Computed values

Cd₄Sn₂Se₃Te₃ [P3m1] by LDA → calculated Eg^dir 0.392 eV
GeSi₅N₈ [I4̄], +1% (110) biaxial strain by HSE06@PBE → calculated Eg^dir 5.238 eV
sperrylite (PtAs₂) by PBEsol → calculated Eg^dir 0.980 eV
Al₃P₂As [I4̄m2] by GW (G0W0 from PBE) → calculated Eg^dir 2.590 eV
Zr2Si3O10 [C2] by HSE06@PBE → calculated Eg^dir 6.921 eV
WS3 [P-421m], at 2 GPa by GLLB-SC → calculated Eg^dir 1.015 eV
Sn8S3Se3Te2 [Pm], +1.5% uniaxial strain along [100] by HSE06@PBE → calculated Eg^dir 0.986 eV
MnPS₃ [C2/m], applied [010]–[100] shear of +5.4% by PBE0 → calculated Eg^dir 3.551 eV, largest atomic spin magnetic moment 4.443 Bohr magnetons; vs measured: unstrained MnPS3 (monoclinic layered, antiferromagnetic, C2/m): ordered moment = 4.43 μB (for Mn, neutron powder diffraction); unstrained MnPS3 (monoclinic, C2/m): band gap = 3.0 eV
Bi₂Te₃ [R3̄m], +1.2% (0001) biaxial strain by HSE06@PBE → calculated Eg^dir 0.465 eV; vs measured: unstrained Bi2Te3 (R-3m): smallest direct gap = 0.18 eV
O1-NiO₂ by GW (G0W0 from PBE) → calculated Eg^dir 1.755 eV
anatase-type ZrO₂ by HSE06@PBE → calculated Eg^dir 6.122 eV; vs measured: ZrO2 (monoclinic, P21/c): smallest direct gap = 5.3 eV (electron energy loss spectroscopy)
rutile TiO₂, ε_[100] = +2%, uniaxial by HSE06 → calculated Eg^dir 3.430 eV; vs measured: unstrained TiO2 (rutile, P42/mnm): smallest direct gap = 3.2 eV
CeSrO₃ [P3m1], -2% (0001) biaxial strain by PBEsol0 → calculated Eg^dir 4.423 eV
24R-SiC [R3m], -3% biaxial strain in the (0001) plane by GFN1-xTB (tight binding) → calculated Eg^dir 2.798 eV; vs measured: unstrained SiC (cubic, F-43m): smallest direct gap = 6.0 eV (300 K)
K2BiSbTe4 [P-1], on the lattice of Tl2BiSbTe4 by RPBE → calculated Eg^dir 1.287 eV
Ti₃CaBa₂O₉ [Amm2], under biaxial strain of +1.5% in the (001) plane, other dimensions fixed by PBEsol → calculated Eg^dir 2.749 eV
Ce2SnO6 [P-3m1] by PBE → calculated Eg^dir 1.889 eV
TiSiN₂O [P2₁], +4.5% (001) biaxial strain by HSE06 → calculated Eg^dir 3.588 eV
Rb6AuCuO2 [P-6m2], on the lattice of Cs6AuCuO2 by r2SCAN0 → calculated Eg^dir 2.927 eV
Sn₂PbBaO₆ [P4/mmm] by PBEsol → calculated Eg^dir 1.375 eV
Ga₂InN₃ [P6₃mc] by SCAN → calculated Eg^dir 0.903 eV
LiPO₂ [R3̄m] by PBEsol → calculated Eg^dir 1.477 eV
Ge₂Ga₂O₅ [P3̄m1] by GW (G0W0 from PBE) → calculated Eg^dir 1.432 eV
stannite SnZnCu₂S₄ by r2SCAN → calculated Eg^dir 0.347 eV
BiSbSe₃ [Cc], -1% (100) biaxial strain by HSE06@PBE → calculated Eg^dir 1.595 eV
CdGeI4 [Pm] by HSE06@PBE → calculated Eg^dir 2.951 eV
θ-Al₂O₃ [C2/m], applied [001]–[010] shear of +3.38% by revTPSS → calculated Eg^dir 4.760 eV; vs measured: unstrained Al2O3 (α (sapphire), R-3c): band gap = 8.8 eV
Al₃PAsSb [P3m1] by GW (G0W0 from PBE) → calculated Eg^dir 1.151 eV
CsInOS [Pmm2], at 4.5 GPa by PW91 → calculated Eg^dir 0.698 eV
Si₅Ge₃ [P4̄3m], external pressure of 0.5 GPa by GW (G0W0 from PBE) → calculated Eg^dir 0.899 eV
marcasite-type OsAs₂ by PBEsol → calculated Eg^dir 0.870 eV
Hf₃Sr₂BaO₉ [P4/mmm] by r2SCAN → calculated Eg^dir 4.577 eV